## Zr3O (space group R-3c, #167), +1.5% axial strain in the [11-20] direction
r²SCAN+SOC results
average volume per atom: 18 Å³ per atom
experiment: unstrained Zr3O (R-3c): volume 17.83 Å³/atom (diffraction)

## RaSr2Hg6As6 (space group P-31m, #162)
MS0 results
average volume per atom: 27 Å³ per atom